Simulation summary

Compound  Symmetry  System  expt.  Theory  Remark  Result
FeIr3  Pm-3m, cubic  -  -  TM  not the ground state; doubtful  volume 13.2 Å³ per atom
Cu2Al5  R-3m, rhombohedral  (0001)-plane biaxial strain: +1.6%  -  DFT (r2SCAN)  -  density of states within about 0.2 eV of the Fermi level 0.341 states/eV per atom; energy relative to the unstrained cell 4.528 meV/atom; mean in-plane stress, positive in tension 2.924 GPa
Ti3Al  Pm-3n, cubic  -  Ti3Al (P63/mmc): bulk modulus = 113 GPa  DFT (PBEsol)  -  bulk modulus 119 GPa
Sr2Au3ZnGa4  P-4m2, tetragonal  -  -  DFT (r2SCAN)  without LO-TO splitting  highest zone-center phonon frequency 181 cm⁻¹
NaLi3O4  P-1  P-1 order with 44% unlike pairs  -  DFT (PBEsol)  doubtful: the cells may differ in a second way, such as a distortion that only some of them made, so their differences needn't come from the stated change  energy relative to the Cm order -20.71 meV/atom
W2Mo2CrN5  P-6m2, hexagonal  P3m1 ordered phase, 18% dissimilar pairs  -  PBEsol+DMFT  -  largest lasting moment of a d shell in the paramagnet 1.360 μB; largest instantaneous moment of a d shell 2.370 μB; mass enhancement of the quasiparticles 1.649
Ti2HfIr2CoAl2  P-4m2, tetragonal  -  -  hybrid DFT (HSE06)  -  computed band gap 0.00 eV
MnAl2Ge  Cmcm, orthorhombic  collinear AFM, moments changing sign from one (100) plane to the next  -  DFT-LDA  -  density of states within about 0.4 eV of the Fermi level 0.569 states/eV per atom; largest spin moment on one atom 0.000 μB; energy relative to the ferromagnetic start 3.58 meV per Mn atom
MnFe2MgN  P4/mmm  -1% biaxial strain in the (001) plane  -  sX-LDA  -  net magnetic moment 2.03 μB per atom
Ta2RuCo3  R-3m, rhombohedral  -  -  SCAN  -  density of states within about 0.2 eV of the Fermi level 1.413 states/eV per atom
NbOBr2I  C2, monoclinic  -  -  MACE-MPA-0+D3(BJ) (machine-learned potential)  -  formation energy -1.54 eV per atom
CrPt6Cu  Fm-3m, cubic  -  -  DFT (PBEsol)  doubtful  density of states within about 0.2 eV of the Fermi level 1.134 states/eV per atom
GdSn3  Pm-3m  -  -  HSE12s  not the ground state  density of states within about 0.2 eV of the Fermi level 0.427 states/eV per atom; largest spin moment on one atom 7.133 μB
NbCu3  Pm-3m, cubic  -  -  MGGAC  doubtful  net magnetic moment 0.00 μB per atom
Os2Sb2TeS  P-1, triclinic  -3.6% [010] uniaxial strain  -  hybrid DFT (HSE06)  -  computed band gap 1.26 eV
LuNiC2  P4/nmm, tetragonal  -  -  DFT (r2SCAN)  -  density of states within about 0.2 eV of the Fermi level 0.388 states/eV per atom; shear modulus (Hill average) 102.8 GPa; Young's modulus (Hill average) 261.5 GPa; elastic constant C11 311.1 GPa; elastic constant C12 152.5 GPa; elastic constant C13 99.42 GPa